Experimentally, Sn2Co (I4/mcm) has a volume of 18.42 Å³/atom (diffraction). At the DFT-r2SCAN level, Sn₂Co (#225) shows a volume of 19 Å³/atom.

According to DFT-PBEsol, TaNi5 (P-62m) has a lowest optical phonon at the zone centre (negative if imaginary) of 143.3 cm⁻¹.

At the PET-OMat-S (machine-learned potential) level, SnGe2C (R3m) (at 2 GPa) shows a volume of 19 Å³/atom.

At the DFT-r2SCAN level, Be5Co (F-43m) shows a phonon-limited resistivity at 300 K of 16 μΩ cm.

At the DFT-r2SCAN level, D019 InTi₃ (#194) shows a phonon-limited resistivity at 300 K of 68 μΩ cm.

At the MACE-MPA-0 (machine-learned potential) level, W₇Ta₂ (#164) shows an energy of formation of -0.1 eV/atom.

According to LDA (VWN), Y₂OSeF₂ (#166) has a calculated band gap of 2.4 eV.

At the DFT-HSE06 level, NbHfCo₄Si₄ (#65) shows a density of states within about 0.2 eV of the Fermi level of 0.300 states/eV per atom.

According to r2SCAN+D3(BJ), ZrAg₂Cl₆ (#148) (+2% biaxial strain in the (0001) plane) has a strain normal to the (0001) plane of -1.529 %.

In experiments on Nb2NiO6 (columbite-type orthorhombic, Pbcn), the band gap is 2.2 eV. According to DFT-HSE06, Nb₂NiO₆ (#12) has a calculated band gap of 4.2 eV.

At the DFT-r2SCAN level, Li₂KRbSe₂ (#99) (+1.5% biaxial strain in the (110) plane) shows an energy relative to the unstrained cell of 1.926 meV/atom and a mean in-plane stress, positive in tension of 0.773 GPa.

At the HISS level, GaInMo₂O₈ (#44) shows a volume of 11 Å³/atom.